First-principles data

Task: estimate the DFT-HSE06 result for intermetallic TaW5Mo2 [I4/mmm].
Answer: volume per atom 15.9 A^3/atom

Q: What does DFT (LDA) give for InAl3P3Sb [P3m1]?
A: The volume per atom is 23.1 A^3/atom.

Task: estimate the HISS+SOC result for W2Ge [P-3m1].
Answer: volume per atom 15.8 A^3/atom

Q: What does DFT-HSE06 give for Nb2Ti2GeSi [P4mm]?
A: The volume per atom is 15.9 A^3/atom.

Task: estimate the BEEF-vdW result for intermetallic MgPt2Al [P4/mmm].
Answer: volume per atom 15.3 A^3/atom

Task: estimate the DFT-PBEsol result for Mg2CdZnO4 [P-4m2] (at 2 GPa).
Answer: volume per atom 12.6 A^3/atom

Q: What does PET-OMat-S (machine-learned potential) give for scandium gallium aluminum nitride (ScGaAlN3) [P3m1] (+0.5% uniaxial deformation along [1-100])?
A: The volume per atom is 9.9 A^3/atom.

Task: estimate the DFT-PBEsol result for Pb2BO3Br [P321].
Answer: volume per atom 20.3 A^3/atom

Q: What does DFT-PBEsol give for magnesium zirconium oxide (MgZr3O) [Pm-3m]?
A: The volume per atom is 17.8 A^3/atom.

Q: What does MACE-MPA-0 (machine-learned potential) give for potassium carbide (KC) [Immm]?
A: The volume per atom is 26.5 A^3/atom.
Experimentally, KC (C2/m) has a volume of 32.07 Å³/atom (diffraction).

Task: estimate the PET-OMat-S (machine-learned potential) result for Nb2FePtSn2 [I-42d] (+1.5% biaxial strain in the (100) plane).
Answer: volume per atom 19.6 A^3/atom

Q: What does DFT-HSE06 give for magnesium zirconium titanium nitride (Mg2ZrTiN4) [P2/m]?
A: The volume per atom is 10.5 A^3/atom.

Q: What does AM05 give for hexagonal Fe3Sn?
A: The volume per atom is 13.1 A^3/atom.
As measured, Fe3Sn (P63/mmc) has a volume of 13.98 Å³/atom (diffraction).

Q: What does MACE-MPA-0 (machine-learned potential) give for zinc tantalum vanadium oxide (ZnTaVO6) [P1]?
A: The volume per atom is 15.7 A^3/atom.

Task: estimate the DFT-r2SCAN result for Na2CsNbO4 [I-42m].
Answer: volume per atom 17.9 A^3/atom

Q: What does HSE06+D3(BJ) give for In2BiSbS2 [Cm] (-2% uniaxial deformation along [010])?
A: The volume per atom is 27.4 A^3/atom.